Calculated properties

* ordered Ge₀.₅Si₀.₅O₂ [#173]: LDA+U volume 15.5 Å³/atom
* Rb₂Pd₃Se₄ [#70], under biaxial strain of +1.5% in the (001) plane: DFT (PBEsol) volume 26.7 Å³/atom
* ZrVMoN₃ [#156], at p = 4.5 GPa: SevenNet-l3i5 (machine-learned potential) (remark: doubtful: it relaxed to a cell whose proportions differ from the given one's by over 8%) volume 10.2 Å³/atom
* PbAs₂O₆ [#162]: DFT (PBE) volume 13.2 Å³/atom
* Ti₂MoCN₂ [#156]: DFT (PBEsol) volume 9.6 Å³/atom
* Zr₃P₂S₃ [#189], -1% uniaxial strain parallel to [0001]: DFT (PBE) volume 19.8 Å³/atom
* trichromium silicide [#225]: SevenNet-l3i5 (machine-learned potential) volume 11.6 Å³/atom; vs measured: Cr3Si (Pm-3n): volume 11.81 Å³/atom (diffraction)
* hexagonal nickel monoantimonide: PET-MAD-S 1.6 (machine-learned potential) volume 17.1 Å³/atom; vs measured: volume 17.22 Å³/atom (diffraction)
* ordered Si₀.₅Ge₀.₅ [#119]: DFT (PBE) volume 17.2 Å³/atom
* zinc monoxide [#123], under biaxial strain of -3% in the (001) plane: rev-vdW-DF2 (remark: doubtful) volume 13.5 Å³/atom; vs measured: unstrained ZnO (P63mc): volume 11.90 Å³/atom (298 K, diffraction)
* CdZnS2 [P-4m2]: PBE+D3 volume 22.1 Å³/atom
* lead metaantimonate [#146]: DFT (PBE) volume 16.1 Å³/atom; vs measured: PbSb2O6 (P-31m): volume 14.49 Å³/atom (diffraction)
* InAlNSb [Cm]: DFT-LDA volume 19.3 Å³/atom
* In₂PO₅ [#2], under biaxial strain of -1.5% in the (001) plane: DFT (PBEsol) volume 12.3 Å³/atom; vs measured: unstrained In2PO5 (P-1): volume 12.28 Å³/atom (diffraction)
* LuLa₄Sc₃Si₄ [#12]: PET-OMAD-S (machine-learned potential) volume 24.6 Å³/atom
* aluminum orthotantalate [#119]: MACE-MPA-0+D3(BJ) (machine-learned potential) volume 11.6 Å³/atom; vs measured: AlTaO4 (C2/m): volume 11.73 Å³/atom (diffraction)